According to r2SCAN+D3(BJ), a two-dimensional (2D) nanosheet of Hf1 S2 Se4 Sn2 has an ionization energy of 6.21 eV.
According to r2SCAN+D3(BJ), a two-dimensional (2D) nanosheet of monoclinic arsenic(III) oxide (As₂O₃) (C2) (1-layer slab) has a calculated minimum direct energy gap of 4.885 eV. Measurements on bulk As2O3 (monoclinic, P21/c) find a band gap of 4.0 eV.
At the rVV10 level, the neutral silicon vacancy (site 4 of 4) in monoclinic C3 Si2 (Cm) (periodic cell with 50 atoms) shows a net μ_spin per cell of 0.000 μB and a maximum spin magnetic moment on a single atom of 0.000 μB.
According to DFT (r2SCAN), Al substituting for Pd in TaPd2 (Immm) (1 in 18) has an energy of substitution of -0.11 eV.
At the DFT (r2SCAN) level, Hf3Ga3AlTl5 (F222) shows a mean density of states in a window of roughly ±0.4 eV centred on E_F of 0.308 states/eV per atom and an enthalpy of mixing ΔH_mix from the I4/mmm end members HfGaAl₂ and HfGaTl₂ of 14.54 meV atom⁻¹.
At the DFT (LDA) level, a (101̄1) slab of rhombohedral Al4 Cu1 (R3̄m) (7.3 Å thick film) shows a calculated E_gap of 0.00 eV.
At the DFT (r2SCAN) level, substitutional germanium on the oxygen site (next to 2 Mg and 2 Mo) in hexagonal Mg2 Mo3 O8 (P6₃mc) (site fraction 1/16) (remark: doubtful: the cell's symmetry or starting geometry may have kept it from a lower structure) shows an energy of substitution of 6.31 eV.
At the DFT (PBEsol) level, the neutral tungsten vacancy (next to 4 Pd, 6 Pt and 2 W) in orthorhombic Pd1 Pt3 W2 (Pmm2) (supercell size: 36 atoms, reference: pure elements) shows an E_f of 2.40 eV.
At the DFT (PBEsol) level, a (110) slab of tetragonal Al2 Co1 Cu1 Ru2 (P4/mmm) (6.1 Å thick film) (remark: doubtful) shows a magnetization M of 0.23 μ_B/atom.
According to hybrid DFT (HSE06), the neutral oxygen vacancy (2-fold site) in monoclinic As1 Au1 O3 (C2/m) (periodic cell with 30 atoms) has a calculated largest energy gap near the Fermi level of 0.457 eV and a calculated energy gap between occupied and unoccupied states of 0.457 eV.
According to EAM (force field), a (110) slab of tetragonal Co5 Fe1 (P4/mmm) (10.4 Å thick film) has a surface energy of 2.01 J/m2.
At the hybrid DFT (HSE06) level, a (010) slab of monoclinic Ag2 Au1 F6 Ga1 (C2/m) (12.8 Å thick film) shows an average nearest-neighbor distance of 1.991 angstrom, a film thickness (nucleus to nucleus) of 11.48 angstrom and a minimum atomic pair distance r_min of 1.865 angstrom.
At the hybrid DFT (HSE06) level, a (001) slab of monoclinic Au1 Ba1 Sc1 Te3 (P2₁/m) (9.6 Å thick film) shows an average nearest-neighbor distance of 2.917 angstrom, a film thickness (nucleus to nucleus) of 7.346 angstrom and a minimum atomic pair distance r_min of 2.749 angstrom.
According to DFT (PBEsol), substitutional titanium on the hafnium site in tetragonal Ge1 Hf2 (I4/mcm) (site fraction 1/16) has a mean density of states in a window of roughly ±0.4 eV centred on E_F of 0.466 states/eV per atom.
According to rev-vdW-DF2, monoclinic Ca1 Mg5 Sn6 (C2/m) has a mean density of states in a window of roughly ±0.4 eV centred on E_F of 0.415 states/eV per atom.
According to DFT (LDA), a (010) slab of orthorhombic Ag1 Fr1 S1 (Cmcm) (13.7 Å thick film) has a CBM depth below vacuum of 2.45 eV.
At the r2SCAN+SOC level, a (100) slab of tetragonal Ag1 Bi1 S1 Te1 (P4/nmm) (9.4 Å thick film) shows a CBM depth below vacuum of 4.87 eV.
At the BEEF-vdW level, substitutional silicon on the tellurium site in tetragonal Cu2 Ge1 Te4 Zn1 (I4̄2m) (site fraction 1/16) shows a calculated energy gap between occupied and unoccupied states of 0.000 eV.
At the MACE-MPA-0 (machine-learned potential) level, tetragonal Co4 Sc5 Sn1 (P4/mmm) shows a bulk modulus B of 98 GPa.
According to hybrid DFT (HSE06), a (0001) slab of rhombohedral palladium (Pd) (R3̄m) (13.6 Å thick film) has a work function Φ of 5.42 eV. Measurements on Pd (Fm-3m) find a work function of 5.12 eV (given as minus the chemical potential of the bulk metal).
According to DFT (PBEsol), tetragonal Al3 As4 S16 Sc1 (I4̄) has a cell volume per atom of 23.9 Å3/atom.
At the DFT (PBEsol) level, the neutral fluorine vacancy in trigonal F6 Ni1 Rh1 (P312) (supercell size: 24 atoms, reference: pure elements) shows an E_f of 3.17 eV.
At the rMS-RPBEl level, a two-dimensional (2D) nanosheet of orthorhombic copper germanate (2-layer stack) (remark: not the ground state) shows a CBM depth below vacuum of 5.51 eV.
According to DFT (r2SCAN), a two-dimensional (2D) nanosheet of monoclinic Ga1 In1 Se3 (C2/m) (2-layer stack) has a CBM effective mass of 0.20 m_0.
At the DFT (r2SCAN) level, CaTl2PbBr6 (R3) shows a calculated E_gap of 3.91 eV.
At the hybrid DFT (HSE06) level, the neutral yttrium vacancy in tetragonal Co1 Si1 Y1 (P4/nmm) (supercell size: 24 atoms, reference: pure elements) (remark: doubtful: it includes the strain energy of another functional's geometry) shows an E_f of 3.48 eV.
At the rev-vdW-DF2 level, substitutional antimony on the tellurium site (site 5 of 5) in trigonal Ge2 S1 Sn4 Te5 (P3m1) (site fraction 1/20) (remark: doubtful: it includes the strain energy of another functional's geometry) shows an energy of substitution of 0.73 eV.
According to mBJ, orthorhombic Se2 Te1 Zn3 (I2₁2₁2₁) has a median optical excitation energy of 5.062 eV.
According to hybrid DFT (HSE06), monoclinic Ga2 Hf2 Pt1 (C2/m) has a mean density of states in a window of roughly ±0.4 eV centred on E_F of 0.497 states/eV per atom.
According to rev-vdW-DF2+U, a (100) slab of rutile-type chromium dioxide (8.8 Å thick film) has a mean density of states in a window of roughly ±0.2 eV centred on E_F of 0.294 states/eV per atom, a spin polarization near the Fermi level of 100 % and a maximum spin magnetic moment on a single atom of 2.540 μB.
At the DFT (r2SCAN) level, monoclinic hafnia (HfO₂) (C2/m) shows a cell volume per atom of 14.3 Å3/atom. In experiments on HfO2 (P21/c), the volume is 11.53 Å³/atom (diffraction).
According to DFT (r2SCAN), cubic ordered Ta₀.₂₅Nb₀.₇₅B (Pm3̄m) has a calculated density of 8.567 g/cm3, an average nearest-neighbor distance of 2.301 angstrom, an a of 4.602 angstrom, an average distance from Ta to its 6 nearest neighbors of 2.301 angstrom and an average distance from Nb to its 6 nearest neighbors of 2.301 angstrom.